At the r2SCAN level, Cu2InCrS4 [Pm] shows a volume of 17.9 Å³/atom. According to phonons alone in PBEsol, at 300 K, ThSbAs [I4/mmm] has a mean free path of electrons at 300 K of 16.3 nm. According to PBEsol with the coupling to phonons, BaIrSb [P2₁3] has a Sommerfeld coefficient γ of 2.06 mJ/(mol K²). At the r2SCAN+rVV10 level, ordered Cs₀.₇₅Rb₀.₂₅O [C2] shows a density of 4.64 g/cm³, an energy above competing phases of 15 meV/atom and a cohesive energy of 3.02 eV/atom. According to PBEsol, niobium indium carbide MAX phase has a resistivity at 300 K of a square wire 8 nm wide of 30.1 μΩ cm. According to r2SCAN+rVV10, TlPdPS₄ [P4₂/mcm] has a magnetic moment of 0.00 μB/atom. According to r2SCAN+U, ZnCoO₂ [R-3m] has a formation energy of -1.41 eV/atom. According to GW (G₀W₀@r2SCAN), CaSnN2 [R-3m] (start: r²SCAN) has a computed band gap of 2.83 eV. In experiments on CaSnN2 (R-3m), the band gap is 2.3 eV (UV-vis diffuse reflectance). According to optB86b-vdW, tetragonal YOF [P4/nmm] has a magnetic moment of 0.00 μB/atom. At the r2SCAN, quasi-harmonic to first order level, LuFe₂B₆ [Immm] shows a mean linear thermal expansion at 300 K by r2SCAN of 6.0 10⁻⁶/K, a mean linear thermal expansion from 300 to 1000 K by r2SCAN of 7.7 10⁻⁶/K, a mean Grüneisen parameter at 300 K by r2SCAN of 1.18 and a thermal pressure coefficient at 300 K by r2SCAN of 3.70 MPa/K. At the HSE06 level, Li₂CaTi₂N₄ [I4₁/acd] shows a computed least direct gap of 3.49 eV. At the HSE06 level, antiperovskite Mg₃AsN (remark: without LO-TO splitting) shows a highest zone-center phonon of 558 cm-1. At the r2SCAN level, ThOsTe₃ [Cmcm] shows a formation energy of -0.72 eV/atom. According to r2SCAN, Th₂PON [Amm2] has a formation energy of -2.46 eV/atom. According to a calculation of effective masses (r2SCAN on HSE06's structure, without spin-orbit coupling), KSnSb [P6₃mc] has a hole mass in the lightest direction of 0.146 mₑ, a hole mass in the heaviest direction of 1.226 mₑ, a holes' distance to the next band at their edge of 0.77 eV and a greatest mass of either carrier in any direction of 1.23 mₑ. According to phonons alone in r2SCAN, at 300 K, LaAlSn₂ [Cmcm] has a mean free path of electrons at 300 K in r2SCAN of 4.3 nm.